Computed values

With r²SCAN, we obtain for La4Ni3Ir (space group Pmm2) a bulk modulus K of 63 GPa.

With r2SCAN+rVV10, we obtain for RbC$_2$N$_2$I$_3$ (space group Pmmn) a bulk modulus K of 11 GPa.

With r²SCAN, we obtain for Sc$_2$Mg$_3$AgAu$_2$ (space group P$\bar{4}$m2) a bulk modulus K of 82 GPa.

With r²SCAN, we obtain for Fe2Ni2PdPt2 (space group C2/m) a bulk modulus K of 208 GPa.

Calculations on K2UBr5 (space group Pnma, No. 62) with r2SCAN+U yield a bulk modulus K of 18 GPa.

Calculations on Ta$_3$Cr$_3$N (space group Fd$\bar{3}$m) with r²SCAN yield a bulk modulus K of 257 GPa.

Calculations on Pb$_5$Al$_3$F$_{19}$ (space group I4cm) with r²SCAN yield a bulk modulus K of 42 GPa.

Calculations on potassium electro-sodalite (K$_4$Al$_3$Si$_3$O$_{12}$) with r²SCAN yield a bulk modulus K of 54 GPa.

Calculations on SrCr5Se8 (space group Cm) with r²SCAN yield a bulk modulus K of 55 GPa.

Calculations on Y3Ru2Ge (space group P4/mmm) with r²SCAN yield a bulk modulus K of 104 GPa.

With r²SCAN, we obtain for ordered Mg$_{0.5}$Zn$_{2.5}$Zr$_2$ (space group P4/mmm) a bulk modulus K of 97 GPa.

With r²SCAN, we obtain for MgZr$_2$O$_5$ (space group Cmcm) a bulk modulus K of 154 GPa.

Calculations on LaCu$_2$InSi (space group P4/nmm) with r²SCAN yield a bulk modulus K of 95 GPa.

Calculations on CaCu$_4$Ga (space group P$\bar{6}$m2) with r²SCAN yield a bulk modulus K of 99 GPa.

With r²SCAN, we obtain for Ba2LaIr3O12 (space group R-3m) a bulk modulus K of 114 GPa.

With r2SCAN+U, we obtain for LaY3Mo4O14 (space group P-1) a bulk modulus K of 192 GPa.

With r²SCAN, we obtain for AgSbO$_3$ (space group C2/m) a bulk modulus K of 99 GPa.

With r²SCAN, we obtain for sulvanite-type Cu$_3$NbSe$_4$ a bulk modulus K of 38 GPa.

Calculations on Tb2Ti2O7 (space group Fd-3m) with r²SCAN yield a bulk modulus K of 207 GPa. Experimentally, it has a bulk modulus of 199 GPa (high-pressure X-ray diffraction).

Calculations on LaPd$_{12}$ (space group I4/mmm) with r²SCAN yield a bulk modulus K of 157 GPa.

With r2SCAN+U, we obtain for MgV5O10 (space group P1) a bulk modulus K of 153 GPa.

Calculations on ordered Hf$_{0.5}$Zr$_{0.5}$PdCuAl (space group P$\bar{4}$m2) with r²SCAN yield a bulk modulus K of 155 GPa.

Calculations on La2Ir3PtGa4 (space group P-4m2) with r²SCAN yield a bulk modulus K of 142 GPa.

Calculations on Ca2RuSi2 (space group C2/m) with r²SCAN yield a bulk modulus K of 65 GPa.